Simulation summary

GGA-PBEsol run on K5AuBr4 (C2/m, #12), at the lattice parameters of K5AuCl4 finished: calculated smallest valence-to-conduction band gap at the same k-point = 3.449 eV
HISS run on Mg5S4Se (I4/mmm, #139) finished: calculated smallest valence-to-conduction band gap at the same k-point = 4.249 eV, hole effective mass (harmonic mean over directions) = 0.488 mₑ
HSE run on LaCuO3 (R-3c, #167), biaxially strained by -0.5% in the (10-10) plane (remark: doubtful) finished: calculated smallest valence-to-conduction band gap at the same k-point = 0.617 eV
BEEF-vdW run on SrPtSeO6 (P312, #149) finished: calculated smallest valence-to-conduction band gap at the same k-point = 2.011 eV
HSE run on GaAl3P3Sb (Cm, #8) finished: calculated smallest valence-to-conduction band gap at the same k-point = 1.017 eV
optB88-vdW run on Cu2ZnCl4 (I-42m, #121) finished: calculated smallest valence-to-conduction band gap at the same k-point = 0.946 eV
HSE run on SrCa3Ge2O8 (Pm, #6), at the lattice parameters of SrCa3Sn2O8 finished: calculated smallest valence-to-conduction band gap at the same k-point = 3.979 eV
HISS run on Cs3F2Br (P-3m1, #164), at the lattice parameters of Cs3F2Cl finished: calculated smallest valence-to-conduction band gap at the same k-point = 6.104 eV
rSCAN run on periclase (magnesium monoxide), +0.75% uniaxial strain parallel to [111] finished: calculated smallest valence-to-conduction band gap at the same k-point = 5.620 eV [expt.: unstrained MgO (Fm-3m): band gap 7.7 eV (direct, optical)]
HSE run on BaNiBr6 (R-3m, #166) (remark: doubtful) finished: calculated smallest valence-to-conduction band gap at the same k-point = 0.751 eV
rVV10 run on PtSBr2 (P21/m, #11), (100) plane strained biaxially by +2%, remaining dimensions unchanged finished: calculated smallest valence-to-conduction band gap at the same k-point = 1.143 eV
HSE run on Ga2Al3N5 (I4/mmm, #139), pressure: 4 GPa finished: calculated smallest valence-to-conduction band gap at the same k-point = 4.427 eV [expt.: Ga2Al3N5 (alloy, P63mc): band gap 5.0 eV (film, 10 K, band-edge photoluminescence peak)]
PBEsol0 run on Al5P3Sb2 (R3m, #160), at the lattice parameters of Ga5P3Sb2 finished: calculated smallest valence-to-conduction band gap at the same k-point = 1.893 eV
HSE run on Ag2AuGaF6 (C2/m, #12) finished: calculated smallest valence-to-conduction band gap at the same k-point = 3.118 eV
HSE run on GaAl3PAs3 (R3m, #160) finished: calculated smallest valence-to-conduction band gap at the same k-point = 2.136 eV
DFT-LDA run on Cu3TaS3Se (R3m, #160), at the lattice parameters of Cu3VS3Se finished: calculated smallest valence-to-conduction band gap at the same k-point = 2.187 eV
HSE run on hexagonal zinc telluride (P63mc, #186) finished: calculated smallest valence-to-conduction band gap at the same k-point = 2.281 eV [expt.: ZnTe (P63mc): band gap 2.3 eV (nanostructure, micro-photoluminescence of single nanowires at room temperature)]
DD-r2SCANH run on zinc silicon nitride (R-3m, #166) finished: calculated smallest valence-to-conduction band gap at the same k-point = 4.618 eV
HSE run on Mg2AsP7 (P1, #1), biaxially strained by +1% in the (001) plane finished: calculated smallest valence-to-conduction band gap at the same k-point = 1.263 eV, elastic strain energy = 1.445 meV per atom, mean in-plane stress σ_∥ (positive = tensile) = 1.137 GPa
CAM-B3LYP run on SrBi2O4 (R-3m), +3% uniaxial strain along [11-20] finished: calculated smallest valence-to-conduction band gap at the same k-point = 6.288 eV
DD-r2SCANH run on ZrSn2S3Se3 (P3m1, #156), biaxially strained by +1% in the (0001) plane finished: calculated smallest valence-to-conduction band gap at the same k-point = 1.937 eV
PBE0 run on Cu3PSSe3 (Cm, #8) finished: calculated smallest valence-to-conduction band gap at the same k-point = 2.187 eV
HISS run on NbRu2In (Fm-3m), on the lattice of HfRu2In (remark: doubtful) finished: calculated smallest valence-to-conduction band gap at the same k-point = 1.046 eV
M06-SX run on AuAlO2 (Pna21, #33) finished: calculated smallest valence-to-conduction band gap at the same k-point = 2.498 eV